Computed values

Calculations on B3V3N8 (space group P-6) with PBEsol yield a cell volume per atom of 9.6 Å³ per atom.
As measured, PtS (P42/mmc) has a volume of 18.36 Å³/atom (diffraction). With PET-OMat-S (machine-learned potential), we obtain for tetragonal platinum(II) sulfide (space group P42/mmc, No. 131) a cell volume per atom of 19.0 Å³ per atom.
When Pt (Fm-3m) is measured, the volume is 15.09 Å³/atom (diffraction). With LDA, we obtain for hcp Pt (space group P63/mmc) a cell volume per atom of 14.9 Å³ per atom.
With PBE+D3(BJ), we obtain for KNaO (space group F-43m) (at 15 GPa) a cell volume per atom of 14.3 Å³ per atom.
Calculations on orthorhombic GaIn5N6 (space group Pmm2, No. 25) (+1.5% biaxial strain in the (001) plane) with PBE yield a cell volume per atom of 15.5 Å³ per atom.
Measurements on Mo5B2Si (I4/mcm) at ambient pressure find a volume of 12.46 Å³/atom (diffraction). With PBEsol, we obtain for Mo5B2Si (space group I4/mcm) (at 2.5 GPa) a cell volume per atom of 12.3 Å³ per atom.
In experiments on CsCl (Fm-3m) at ambient pressure, the volume is 43.24 Å³/atom (diffraction). Calculations on rock salt cesium chloride (at 2 GPa) with MS2 yield a cell volume per atom of 38.6 Å³ per atom.
With r2SCAN, we obtain for orthorhombic NbTaV4Ti2Si8 (space group Amm2, No. 38) (-2.4% uniaxial strain along [100]) (remark: doubtful: it relaxed to a cell whose proportions differ from the given one's by over 8%) a cell volume per atom of 14.1 Å³ per atom.
Calculations on trigonal Zn2HgCdSe4 (space group P3m1, No. 156) (+2% biaxial strain in the (0001) plane) with PET-OMAD-S (machine-learned potential) yield a cell volume per atom of 26.0 Å³ per atom.
With PET-OMat-S (machine-learned potential), we obtain for monoclinic Ti4CN3 (space group C2/m, No. 12) (-0.8% uniaxial strain along [100]) a cell volume per atom of 9.7 Å³ per atom.
Calculations on FeB-type TiSi (space group Pnma) with r2SCAN yield a cell volume per atom of 14.8 Å³ per atom.
Calculations on ScNbO4 (space group P-4m2) with LDA yield a cell volume per atom of 10.3 Å³ per atom.
Calculations on hexagonal InScZrC (space group P-6m2, No. 187) (-2% biaxial strain in the (10-10) plane) with r2SCAN yield a cell volume per atom of 17.9 Å³ per atom.
With PBE, we obtain for monoclinic AlGaIn4P6 (space group Pm, No. 6) (+3% uniaxial strain along [100]) a cell volume per atom of 24.8 Å³ per atom.
Calculations on tetragonal Ni3Co3Fe2 (space group P-4m2, No. 115) (-3% biaxial strain in the (001) plane) with PBE yield a cell volume per atom of 10.8 Å³ per atom.
With PET-OMat-S+D3(BJ) (machine-learned potential), we obtain for orthorhombic ScHS2 (space group Cmc21, No. 36) (+1.5% biaxial strain in the (010) plane) a cell volume per atom of 19.2 Å³ per atom.
Calculations on monoclinic Ni2CoPtGe2Si2 (space group Pm, No. 6) with PBEsol yield a cell volume per atom of 13.1 Å³ per atom.
When RbAlO2 (Fd-3m) is measured, the volume is 15.47 Å³/atom (diffraction). With PBEsol, we obtain for cubic rubidium aluminate (space group Fd-3m, No. 227) a cell volume per atom of 16.5 Å³ per atom.
Calculations on orthorhombic ReMo2TaS8 (space group Pmm2, No. 25) (-1.5% biaxial strain in the (010) plane) with rev-vdW-DF2 yield a cell volume per atom of 17.6 Å³ per atom.
Calculations on orthorhombic Ge3SiO8 (space group Immm, No. 71) (-2.4% uniaxial strain along [100]) with rigid-ion Morse (force field) yield a cell volume per atom of 9.1 Å³ per atom.
In the lab, unstrained Sb2SeTe2 (R-3m) shows a volume of 30.32 Å³/atom (302 K, diffraction). With PBE+D3(BJ), we obtain for tetradymite-type Sb2SeTe2 (+1.2% uniaxial strain along [0001]) a cell volume per atom of 29.8 Å³ per atom.
In experiments on unstrained SiO2 (P6222), the volume is 13.23 Å³/atom (diffraction). Calculations on beta-quartz silica (+3% uniaxial strain along [0001]) with r2SCAN yield a cell volume per atom of 13.7 Å³ per atom.
Calculations on TiMoRu3Ir3 (space group P4mm) with MACE-MPA-0 (machine-learned potential) yield a cell volume per atom of 14.6 Å³ per atom.
Calculations on rhombohedral titanium orthosilicate (space group R3m, No. 160) with rigid-ion Morse (force field) yield a cell volume per atom of 20.0 Å³ per atom.
Calculations on LiBiO3 (space group R-3c) with MACE-MPA-0 (machine-learned potential) yield a cell volume per atom of 12.5 Å³ per atom.
In the lab, unstrained LaAlO3 (Pm-3m) shows a volume of 11.11 Å³/atom (diffraction). With MS2, we obtain for cubic perovskite lanthanum aluminate (-1% uniaxial strain along [001]) a cell volume per atom of 10.7 Å³ per atom.
With PET-MAD-S 1.6 (machine-learned potential), we obtain for cubic Ti2PbBaO6 (space group Fm-3m, No. 225) a cell volume per atom of 12.4 Å³ per atom.
In the lab, SnBaS2 (P21/c) shows a volume of 28.57 Å³/atom (diffraction). Calculations on rhombohedral SnBaS2 (space group R-3m, No. 166) with PET-OMat-S (machine-learned potential) yield a cell volume per atom of 29.5 Å³ per atom.
With SevenNet-l3i5 (machine-learned potential), we obtain for Sr2ZrSnO6 (space group P4/mbm) a cell volume per atom of 14.1 Å³ per atom.
Calculations on SnSi5C6 (space group P3m1) (at 6 GPa) with GFN1-xTB (tight binding) yield a cell volume per atom of 11.3 Å³ per atom.
With r2SCAN, we obtain for monoclinic GeSi3C4 (space group Cm, No. 8) a cell volume per atom of 10.9 Å³ per atom.
Calculations on tetragonal Pb2SbI (space group P4/mmm, No. 123) with PET-MAD-S 1.6 (machine-learned potential) yield a cell volume per atom of 35.2 Å³ per atom.